Calculated properties

Q: What does hybrid DFT (HSE06) give for TiNbMo$_3$Al (space group Amm2)?
A: The density of electronic states g(E) within roughly 0.2 eV on either side of the Fermi level is 0.664 states/eV per atom.

Task: estimate the DFT-LDA result for Ga2S3 (space group C2/m).
Answer: average volume per atom 22 Å³ per atom
In the lab, Ga2S3 (Cc) shows a volume of 21.34 Å³/atom (294 K, diffraction).

Task: estimate the DFT (r2SCAN) result for PtSi (space group C2/m).
Answer: average volume per atom 16 Å³ per atom
In experiments on PtSi (Pnma), the volume is 14.95 Å³/atom (diffraction).

Task: estimate the PET-OMat-S (machine-learned potential) result for LiAl$_2$ (space group Fm-3m).
Answer: formation energy 0.2 eV/atom

Q: What does r2SCAN+D3(BJ)-ATM give for TiSnO4 (space group I41md)?
A: The average volume per atom is 11 Å³ per atom.

Task: estimate the DFT (PBEsol) result for LaNiAl$_4$Ge$_2$ (space group R-3m).
Answer: density of electronic states g(E) within roughly 0.2 eV on either side of the Fermi level 0.234 states/eV per atom

Q: What does DFT (PBEsol) give for Mg$_2$Zn$_4$S$_5$Se (space group P3m1)?
A: The directional harmonic mean hole mass ⟨1/m$_h$*⟩⁻¹ is 0.427 m₀, the shear modulus (VRH average) is 25.99 GPa, the modulus of elasticity (Hill average) is 69.16 GPa, the C11 is 106.2 GPa and the C12 is 53.29 GPa.

Task: estimate the SevenNet-0 (machine-learned potential) result for delafossite CuInO2 (space group R-3m) (+1.2% shear strain between [0001] and [1-100]).
Answer: lowest Γ-point phonon frequency excluding acoustic modes (imaginary reported as negative) 109.8 cm⁻¹

Q: What does MS-B86bl give for InAl$_4$Sb$_2$P$_3$ (space group Cm)?
A: The conduction-band effective mass is 0.36 m₀.

Task: estimate the SevenNet-l3i5 (machine-learned potential) result for SrCo$_2$CuO$_4$ (space group P4/mmm).
Answer: shear modulus (VRH average) 24.74 GPa, modulus of elasticity (Hill average) 66.72 GPa, C11 229.4 GPa, C12 106.7 GPa, C13 13.23 GPa and C33 75.74 GPa

Q: What does r2SCAN+rVV10 give for PtNiAl2 (space group I-4m2)?
A: The density of electronic states g(E) within roughly 0.2 eV on either side of the Fermi level is 0.229 states/eV per atom, the mean Fermi speed is 8.047 10⁵ m/s, the direction-averaged Drude plasma frequency is 5.666 eV, the bare in-plane plasma frequency ω$_p$,ab is 6.254 eV, the ω$_p$ ∥ c is 4.252 eV and the directionally averaged resistivity–mean free path product is 13.45 10⁻¹⁶ Ω m².

Q: What does HSE06+BSE give for GaAl$_2$N$_3$ (space group P-3m1) (external pressure of 8 GPa)?
A: The real part of the complex refractive index at 589 nm with excitonic effects is 2.411.
Measurements on GaAl2N3 (alloy, P63mc) find a refractive index of 2.174 (film, in the basal plane, prism coupling at 632.8 nm).

Task: estimate the PET-OMAD-S+D3(BJ) (machine-learned potential) result for Cd$_4$Br$_5$Cl$_3$ (space group Pm).
Answer: average volume per atom 26 Å³ per atom

Q: What does PET-OMat-S (machine-learned potential) give for Mg$_4$SSe$_2$Te (space group R3m)?
A: The bulk modulus K is 42 GPa.

Task: estimate the DFT (PBEsol) result for Ga$_4$N$_2$PAs (space group P-42m).
Answer: lowest Γ-point phonon frequency excluding acoustic modes (imaginary reported as negative) 106.6 cm⁻¹, directionally averaged lattice thermal conductivity κ$_L$ at 300 K 23.88 W/mK, κ$_{lat}$ ⊥ c at 300 K 23.85 W/mK, c-axis component of the lattice thermal conductivity tensor at 300 K 23.95 W/mK and isotropic average of the lattice thermal conductivity tensor at 300 K in the absence of isotopic disorder 24.30 W/mK

Q: What does hybrid DFT (HSE06) give for Sr$_2$MgAu (space group R3m)?
A: The calculated bandgap energy is 0.0 eV.

Q: What does DFT (r2SCAN) give for Zn$_2$Ga$_3$AlO$_8$ (space group R-3m) (-1.5% (0001) biaxial strain)?
A: The average volume per atom is 10 Å³ per atom.

Task: estimate the r2SCAN+D3(BJ)-ATM result for BaSrMgTe3 (space group Cmcm).
Answer: conduction-band effective mass 0.41 m₀

Task: estimate the DFT (r2SCAN) result for Si$_4$Ge$_3$C (space group P-43m).
Answer: average volume per atom 18 Å³ per atom

Q: What does SOGGA11 give for RbMgH$_2$F (space group P4/mmm) (+2.25% strain applied along the [110] axis) (remark: without LO-TO splitting)?
A: The highest phonon wavenumber at q = 0 (without LO–TO splitting) is 798 cm⁻¹.

Task: estimate the DFT (PBEsol) result for Pb2HgSn2S5 (space group R-3m) (remark: doubtful: the cell is unstable against strain in DFT).
Answer: C11 55.79 GPa, C12 90.19 GPa, C13 50.30 GPa, C33 84.54 GPa and C44 -54.69 GPa

Q: What does SevenNet-l3i5 (machine-learned potential) give for Sn$_3$CSi (space group R3m)?
A: The average volume per atom is 23 Å³ per atom.

Q: What does DFT (PBEsol) give for Ga$_2$BiSbO$_8$ (space group Immm)?
A: The formation energy is -1.5 eV/atom.

Q: What does RPA@r2SCAN give for TaPt (space group R-3m)?
A: The relative energy vs. the P4/mmm polymorph is 300.4 meV atom⁻¹.

Q: What does DFT (PBEsol) give for CaRuSi$_2$ (space group P4/mmm)?
A: The formation energy is -0.5 eV/atom.

Task: estimate the DFT (r2SCAN) result for AlB2-type ScB2 (space group P6/mmm).
Answer: average volume per atom 10 Å³ per atom
When it is measured, the volume is 10.08 Å³/atom (diffraction).

Task: estimate the hybrid DFT (HSE06) result for 9R-BaSiO$_3$ (-1.5% strain applied along the [1-100] axis).
Answer: calculated direct band gap 5.710 eV

Q: What does hybrid DFT (HSE06) give for SiC (space group Imm2) (external pressure of 10 GPa)?
A: The average volume per atom is 10 Å³ per atom.
As measured, SiC (R3m) at ambient pressure has a volume of 10.33 Å³/atom (diffraction).

Task: estimate the DFT-LDA result for Hf4GaGe (space group I422).
Answer: density of electronic states g(E) within roughly 0.4 eV on either side of the Fermi level 0.787 states/eV per atom

Q: What does PET-MAD-S 1.6 (machine-learned potential) give for Y$_4$HfZrN$_6$ (space group C2/m) (biaxially strained by -3.6% in the (001) plane, cell otherwise fixed)?
A: The lowest Γ-point phonon frequency excluding acoustic modes (imaginary reported as negative) is 133.0 cm⁻¹.

Q: What does BEEF-vdW give for Ti$_2$Co (space group I4/mcm)?
A: The lowest Γ-point phonon frequency excluding acoustic modes (imaginary reported as negative) is 123.8 cm⁻¹.

Q: What does r2SCAN+SOC give for Cs$_4$H$_3$F (space group I4/mmm)?
A: The conduction-band effective mass is 0.55 m₀.